DFT results

| formula | symmetry | system | experiment | method | remark | result |
|---|---|---|---|---|---|---|
| orthorhombic ordered LiBr$_{0.5}$Cl$_{0.5}$ | Imma, no. 74 | - | - | LAK | doubtful: it includes the strain energy of another functional's geometry | energy relative to the P4/mmm order -2.310 meV/atom |
| tetragonal CsKMgS$_2$ | P-4m2, no. 115 | - | - | PET-OMAD-S (machine-learned potential) | - | bulk modulus 31 GPa |
| rhombohedral Bi$_2$RuFeO$_6$ | R3, no. 146 | - | - | DFT-PBE | - | lattice constant a 5.660 Å; lattice constant c 13.87 Å; density 8.685 g/cm³; mean distance to the nearest neighbour 2.087 Å |
| tetragonal SrPbTi$_2$O$_6$ | P4/mmm, no. 123 | - | - | DFT-PBEsol | doubtful | hole mass (harmonic mean over directions) 1.374 m_e |
| 2H-Au | - | +0.8% biaxial strain parallel to (11-20) | unstrained Au (P63/mmc): volume = 17.77 Å³/atom (diffraction) | PBE+D3 | - | volume 17.2 Å³/atom |
| monoclinic NbMo$_7$ | C2/m, no. 12 | - | - | DFT (LDA) | - | density 10.34 g/cm³; mean distance to the nearest neighbour 2.702 Å; lattice constant a 5.431 Å; lattice constant b 8.858 Å; lattice constant c 5.414 Å; β of the conventional cell 109.5 ° |
| AgGaOSe | R3m | - | - | revTPSS | - | density of states within about 0.2 eV of the Fermi level 0.225 states/eV per atom |
| orthorhombic Pt$_5$CoSi$_2$Ge | Amm2, no. 38 | - | - | DFT-PBEsol | - | volume 14.1 Å³/atom |
| rhombohedral LaAgO$_2$ | R-3m, no. 166 | 2.5 GPa | - | HSE06@PBE | doubtful: the step to a band edge, which was taken from another method's bands, may not hold here | calculated band gap 4.32 eV |
| tetragonal Cu$_2$InGaSe$_4$ | I-4, no. 82 | - | - | DFT-HSE06 | - | calculated band gap 1.06 eV |
| trigonal Ga$_3$P$_2$As | P3m1, no. 156 | - | - | DFT-PBE | - | calculated band gap 0.94 eV |
| trigonal Pt$_2$CuAl$_2$ | P3m1, no. 156 | - | - | DFT-r2SCAN | - | volume 15.7 Å³/atom |
| open-framework Si (Si24) | Cmcm, no. 63 | -2.25% biaxial strain parallel to (001) | unstrained Si (Fd-3m): highest zone-centre phonon = 520 cm⁻¹ (Raman scattering) | PET-OMat-S (machine-learned potential) | without LO-TO splitting | highest zone-center phonon frequency 538 cm-1 |
| rhombohedral Cd$_5$SSe$_2$Te$_2$ | R3m, no. 160 | - | - | SevenNet-l3i5 (machine-learned potential) | - | formation energy -0.55 eV/atom |
| BaPbSn2O6 | Amm2 | - | - | MACE-MPA-0 (machine-learned potential) | - | lowest optical phonon at the zone centre (negative if imaginary) -41.48 cm⁻¹ |
| HfZrGe2O8 | I-4 | +1.5% biaxial strain in the (001) plane | - | DFT-PBEsol | - | calculated smallest direct gap 3.911 eV |
| monoclinic Cs$_2$FeGaS$_4$ | C2, no. 5 | - | - | DFT (LDA) | doubtful | hole mass (harmonic mean over directions) 2.712 m_e |
| tetragonal ordered Ga$_{0.5}$Al$_{0.5}$Sb | P-4m2, no. 115 | - | - | DFT-PBE | - | calculated band gap 0.34 eV |
| tetragonal YPtZn | I4mm, no. 107 | applied [001]–[100] shear of +2.25% | - | PET-MAD-S 1.6 (machine-learned potential) | - | energy relative to the unstrained cell 0.634 meV/atom; shear stress 0.533 GPa |
| WSiC2 | P63mc | - | - | DFT-PBE | doubtful: it includes the strain energy of another functional's geometry | formation energy 0.29 eV/atom |
| monoclinic Co$_3$NiGeSi$_3$ | Pm, no. 6 | - | - | MACE-MPA-0 (machine-learned potential) | - | volume 12.1 Å³/atom |
| o-HfO$_2$ | Pca2$_1$, no. 29 | -1.2% biaxial strain parallel to (001) | unstrained HfO2 (tetragonal, P42/nmc): density = 10 g/cm³ (high-temperature form) | DFT-PBEsol | - | lattice constant a 5.142 Å; lattice constant b 4.938 Å; lattice constant c 5.062 Å; density 10.88 g/cm³; mean distance to the nearest neighbour 2.044 Å; shortest distance from Hf to its first shell of neighbours 2.014 Å |
| tetragonal Mn$_2$FeCo | P4/mmm, no. 123 | +1% uniaxial deformation along [001] | - | DFT-PBEsol | - | lattice constant a 2.776 Å; lattice constant c 5.649 Å; density 8.567 g/cm³; mean distance to the nearest neighbour 2.413 Å; shortest distance from Fe to its first shell of neighbours 2.408 Å; longest distance from Fe to its first shell of neighbours 2.408 Å |
| tetragonal VTaO$_4$ | I-4m2, no. 119 | FM spin arrangement | - | DFT-r2SCAN | doubtful: it includes the strain energy of another functional's geometry | formation energy -2.90 eV/atom |
| trigonal ScCu$_2$InO$_4$ | P-3m1, no. 164 | under biaxial strain of +3% in the (0001) plane, other dimensions fixed | - | DFT-r2SCAN | doubtful | energy relative to the unstrained cell 18.63 meV/atom |
| MoS$_2$ | - | two-dimensional (2D) nanosheet, uniaxially strained by +1.5% along a shortest lattice vector | - | DFT-PBEsol | without LO-TO splitting | highest zone-center phonon frequency 470 cm-1 |
| HgZnC2O6 | R-3 | - | - | HSE06@PBE | - | calculated band gap 3.45 eV |
| tetragonal ordered ZnSe$_{0.5}$S$_{0.5}$ | P-4m2, no. 115 | -1% biaxial strain parallel to (001) | - | GW (G0W0 from PBE) | - | calculated smallest direct gap 2.687 eV |
| cubic AgCu$_2$Al | F-43m, no. 216 | - | - | SevenNet-0 (machine-learned potential) | - | lowest optical phonon at the zone centre (negative if imaginary) 117.5 cm⁻¹ |
| orthorhombic GeSe | - | - | volume = 22.91 Å³/atom (diffraction) | rev-vdW-DF2 | - | volume 24.4 Å³/atom |
| orthorhombic ordered Hf$_{0.5}$Ti$_{0.5}$O$_2$ | Pmmm, no. 47 | -3.6% uniaxial deformation along [100] | - | DFT-PBEsol | doubtful | mean electron effective mass 0.82 m_e |
| HfSeTe | - | sheet | - | DFT-r2SCAN | - | ionization energy 5.02 eV |